We ran PBE+D4 on a neutral F interstitial in silver subfluoride (Ag2F) (space group P-3m1) (27-atom cell) and found that its density of states within about 0.4 eV of the Fermi level is 0.116 states/eV per atom.
When Zr6CoAlSb (space group P-62m) is calculated with PBEsol, the density of states within about 0.4 eV of the Fermi level is 0.923 states/eV per atom.
We ran PBEsol on L10 AgPd (space group P4/mmm) and found that its density of states within about 0.4 eV of the Fermi level is 0.555 states/eV per atom, its Drude plasma energy (mean over directions) is 6.899 eV, its Drude plasma energy (in the basal plane) is 7.112 eV, its Drude plasma energy (along c) is 6.451 eV, its resistivity times mean free path, ρλ (mean over directions) is 9.075 10⁻¹⁶ Ω m² and its resistivity times mean free path, ρλ (in the basal plane) is 8.167 10⁻¹⁶ Ω m².
When C15 TaV2 (space group Fd-3m) is calculated with WC, the density of states within about 0.4 eV of the Fermi level is 1.370 states/eV per atom.
When an As(Si) center (site 2 of 2) in ordered Sn0.125Ge0.625Si0.25 (space group #156) (1 in 8) is calculated with r2SCAN, the density of states within about 0.4 eV of the Fermi level is 0.123 states/eV per atom.
When a Zr(Lu) center in CsCl-type LuAu (6.25% Zr) is calculated with WC, the density of states within about 0.4 eV of the Fermi level is 0.586 states/eV per atom.
When rock-salt YS (space group Fm-3m) is calculated with AM05, the density of states within about 0.4 eV of the Fermi level is 0.436 states/eV per atom, the shear modulus (Hill average) is 47.19 GPa, the Young's modulus (Hill average) is 122.6 GPa, the elastic constant C11 is 261.6 GPa, the elastic constant C12 is 21.85 GPa and the elastic constant C44 is 22.30 GPa. Experimentally, it has a shear modulus of 48.9 GPa (from the elastic constants, on a single crystal), a Young's modulus of 125.5 GPa (single crystal, isotropic average of ultrasonic single-crystal elastic constants), a C11 of 250 GPa, a C12 of 20 GPa and a C44 of 30 GPa.
We ran PBEsol on TiNb3Li4 (space group #229) and found that its density of states within about 0.4 eV of the Fermi level is 0.651 states/eV per atom and its highest zone-centre vibration of the computed cell is 486.4 cm⁻¹.
When Ir4SiGe3 (space group R3) is calculated with PBEsol, the density of states within about 0.4 eV of the Fermi level is 0.202 states/eV per atom.
When CuZnO2 (space group #160) is calculated with PBEsol, the density of states within about 0.4 eV of the Fermi level is 0.636 states/eV per atom.
We ran r2SCAN on a neutral Ta vacancy in a sheet of TaMoSe4 (36-atom cell) and found that its density of states within about 0.4 eV of the Fermi level is 0.350 states/eV per atom.
We ran r2SCAN+SOC on a C(i)[0] center in Y2BiO2 (space group #139) (under -0.75% of biaxial strain in the (001) plane (on the ordered crystal's own axes), 25-atom cell) and found that its density of states within about 0.4 eV of the Fermi level is 0.212 states/eV per atom.
We ran r2SCAN on a H(i)[0] center in YTiGe (space group #129) (24-atom cell) and found that its density of states within about 0.4 eV of the Fermi level is 0.854 states/eV per atom.
We ran PBEsol on Au substituting for Ni (next to 8 Ni and 4 Pt) in FePtNi6 (space group P4/mmm) (4.17% Au) and found that its density of states within about 0.4 eV of the Fermi level is 1.187 states/eV per atom, its spin polarisation near the Fermi level is -46.54 %, its net spin moment of the cell is 26.2 μB and its largest spin moment on one atom is 2.811 μB.
When Ba3Sr3GaBiO2 (space group #115) is calculated with r2SCAN, the density of states within about 0.4 eV of the Fermi level is 0.241 states/eV per atom.
When ordered Sn0.2Si0.1Ge0.7 (space group #8) is calculated with PBEsol, the density of states within about 0.4 eV of the Fermi level is 0.062 states/eV per atom.
We ran r2SCAN on a neutral Al-on-Zr antisite (15-fold site) in Zr3AlN (space group Cmcm) (30-atom cell) and found that its density of states within about 0.4 eV of the Fermi level is 0.532 states/eV per atom.
We ran PBE on Hf2GaSb3 (space group #115) and found that its density of states within about 0.4 eV of the Fermi level is 0.406 states/eV per atom.
We ran PBE on a neutral Re vacancy in Re2C (space group P63/mmc) (24-atom cell) and found that its density of states within about 0.4 eV of the Fermi level is 0.393 states/eV per atom.
When WMoSi4 (space group Pmmn) is calculated with PBE, the density of states within about 0.4 eV of the Fermi level is 0.128 states/eV per atom.
When a V(Pt)[0] center in PtNiCuAl3 (space group #99) (24-atom cell) is calculated with LDA, the density of states within about 0.4 eV of the Fermi level is 0.291 states/eV per atom.
When Li4RhH4 (space group #87) is calculated with PBEsol, the density of states within about 0.4 eV of the Fermi level is 0.141 states/eV per atom.
When an O(i)[0] center in Si3C (space group #115) (32-atom cell) is calculated with GFN1-xTB (tight binding), the density of states within about 0.4 eV of the Fermi level is 0.122 states/eV per atom.
We ran r2SCAN+D3(BJ) on a P(Te) center (site 2 of 5) in ordered MoSe0.75Te1.25 (space group #6) (20% P) and found that its density of states within about 0.4 eV of the Fermi level is 0.322 states/eV per atom.